Simulation summary

compound & space group & system & theory & remark & result & measured \\
\hline
CaLaRh4Ge4 & P4/mmm & - & optB86b-vdW+SOC & - & density of states within about 0.2 eV of the Fermi level 0.447 states/eV per atom & - \\
PdPt$_{2}$Ta & Pmmn, no. 59 & - & DFT-HSE06 & - & computed band gap 0.00 eV & - \\
AlCoRhMn & F$\bar{4}$3m, no. 216 & - & PBEsol+SOC & - & magnetic moment 1.01 μB/atom & - \\
AsF$_{4}$ & P1, no. 1 & - & CAM-B3LYP & - & computed band gap 9.66 eV & - \\
aluminum orthovanadate (AlVO$_{4}$) & Cmcm, no. 63 & - & DFT-r2SCAN & - & lattice constant a 5.498 Å; lattice constant b 8.069 Å; lattice constant c 5.825 Å; density 3.648 g/cm³; mean distance to the nearest neighbour 1.739 Å & - \\
Cs2NaNbOF5 & I4mm & -0.5% uniaxial strain along [110] & SevenNet-0 (machine-learned potential) & - & energy relative to the unstrained cell 0.051 meV/atom; uniaxial stress, positive in tension -0.178 GPa & - \\
C$_{18}$H$_{8}$N$_{4}$O$_{2}$ & C2/m, no. 12 & under 6 GPa & r2SCAN+D4 & - & volume 8.0 Å³/atom & C18H8N4O2 (C2/m) at ambient pressure: volume 10.04 Å³/atom (296 K, diffraction) \\
RhHgF$_{6}$ & R$\bar{3}$, no. 148 & - & DFT (LDA) & - & density of states within about 0.2 eV of the Fermi level 0.821 states/eV per atom & - \\
Ba3CoNb2O9 & P-3m1 & - & DFT-r2SCAN & - & spin polarisation near the Fermi level -100 %; largest spin moment on one atom 2.692 μB & ordered moment 0.97 μB (for Co, 0.24 K, neutron powder diffraction) \\
SnTiMoS6 & P3m1 & - & rVV10 & - & volume 20.5 Å³/atom & - \\
Al$_{4}$Ni$_{2}$CuMn & P4/mmm, no. 123 & - & DFT-HSE06 & - & density of states within about 0.2 eV of the Fermi level 0.250 states/eV per atom; spin polarisation near the Fermi level -6.45 %; largest spin moment on one atom 3.422 μB & - \\
C8H6N2O2Se4 & P-1 & - & r2SCAN+D3(BJ) & doubtful & electron effective mass 0.68 m_e & - \\